## orthorhombic perovskite strontium plumbate, r²SCAN-relaxed geometry
HLE17 results
calculated band gap: 1.01 eV
lab value: band gap = 1.76 eV (optical)

## monoclinic copper germanium sulfide
optB88-vdW results
bulk modulus: 73 GPa

## tetragonal Sr-122 (No. 139)
GGA-PBE results
formation energy: -0.56 eV per atom

## pyrite-type osmium ditelluride
r2SCAN+D3 results
lattice constant a: 6.411 Å
lab value: a = 6.425 Å (C2)

## BaSnS2 (P21/c)
GGA-PBEsol results
formation energy: -1.34 eV per atom

## trigonal Ba3Bi2TeO9 (No. 165), r²SCAN-relaxed geometry
QSGW results
calculated least direct gap: 4.64 eV

## zincochromite (zinc chromite)
revPBE+D3 results
volume: 10.4 Å³ per atom
lab value: volume = 10.32 Å³/atom (298 K, diffraction)

## cubic boron arsenide
rVV10 results
elastic constant C33: 259 GPa
elastic constant C44: 142 GPa
elastic constant C66: 142 GPa
lab value: C44 = 173 GPa (single crystal, 295 K, picosecond interferometry)

## delta′-LiAl3 (Pm-3m)
r²SCAN results
bulk modulus: 70 GPa

## cubic perovskite cesium tin chloride
LAK results
volume: 35.5 Å³ per atom
lab value: volume = 33.35 Å³/atom (diffraction)

## iridarsenite (IrAs2) (P21/c)
vdW-DF-cx results
formation energy: -0.47 eV per atom

## orthorhombic ferrous metasilicate (No. 61)
MS2 results
calculated least direct gap: 1.43 eV